tetragonal GaAlSb2 (space group P-4m2, tetragonal), (001)-plane biaxial strain: +0.75% by LDA => volume 28 Å³ per atom
In3AlP4 (space group P3m1) by LDA => volume 23 Å³ per atom
tetragonal Cd2HgS2Se (space group I-4m2, tetragonal) by Stillinger-Weber (force field) => volume 26 Å³ per atom
tetragonal ZrTaAl2 (space group P4/mmm, tetragonal) by PBE => volume 18 Å³ per atom
L11 PtCu (space group R-3m, rhombohedral) by PBEsol => volume 13 Å³ per atom
fluorite-type PtAl2 (space group Fm-3m, cubic) by PBEsol => volume 17 Å³ per atom [expt.: volume 17.20 Å³/atom (diffraction)]
Nb2CAs MAX phase by PBE => volume 14 Å³ per atom
trigonal InAlN2 (space group P3m1, trigonal) by PET-MAD-S 1.6+D3(BJ) (machine-learned potential) => volume 13 Å³ per atom
hexagonal RbAuTe (space group P6_3/mmc, hexagonal) by PET-OMAD-S (machine-learned potential) => volume 33 Å³ per atom [expt.: volume 32.81 Å³/atom (diffraction)]
trigonal AlCu (space group P3m1, trigonal) by PBE => volume 14 Å³ per atom [expt.: AlCu (C2/m): volume 14.03 Å³/atom (diffraction)]
tetragonal InAlSb2 (space group P-4m2, tetragonal), (001)-plane biaxial strain: -2.25% by LDA => volume 31 Å³ per atom
half-Heusler HfPdSn (space group F-43m) by LDA => volume 20 Å³ per atom [expt.: volume 20.83 Å³/atom (diffraction)]
B2 CoAl (space group Pm-3m, cubic) by EAM (force field) => volume 13 Å³ per atom
orthorhombic Si2N2O (space group Cmc2_1, orthorhombic), at a pressure of 1.5 GPa by AM05 => volume 12 Å³ per atom [expt.: Si2N2O (Cmc21) at ambient pressure: volume 11.76 Å³/atom (diffraction)]
Heusler LuPd2Pb (space group Fm-3m) by PET-OMAD-S (machine-learned potential) => volume 19 Å³ per atom
scheelite-type CaMoO4 (space group I4_1/a, tetragonal) by PBE => volume 13 Å³ per atom [expt.: volume 12.98 Å³/atom (diffraction)]
GaN, ε_[0001] = -1%, uniaxial by PBE+rVV10L => volume 12 Å³ per atom [expt.: unstrained GaN (P63mc): volume 11.52 Å³/atom (diffraction)]
rock-salt LaP (space group Fm-3m) by PBEsol => volume 27 Å³ per atom [expt.: volume 27.34 Å³/atom (diffraction)]
alpha-quartz SiO2 (space group P3_221, trigonal) by LDA => volume 12 Å³ per atom [expt.: volume 12.54 Å³/atom (diffraction)]
hexagonal SrMgGe (space group P-6m2, hexagonal) by PBE => volume 29 Å³ per atom
Cs2PtC2 (space group P-3m1) by MS2 => volume 29 Å³ per atom [expt.: volume 28.71 Å³/atom (diffraction)]
trigonal CdHgTe2 (space group P3m1, trigonal) by Stillinger-Weber (force field) => volume 34 Å³ per atom
MgCu2-type BaRh2 by MACE-MPA-0 (machine-learned potential) => volume 21 Å³ per atom
trigonal Ga3AlP4 (space group P3m1, trigonal) by LDA => volume 20 Å³ per atom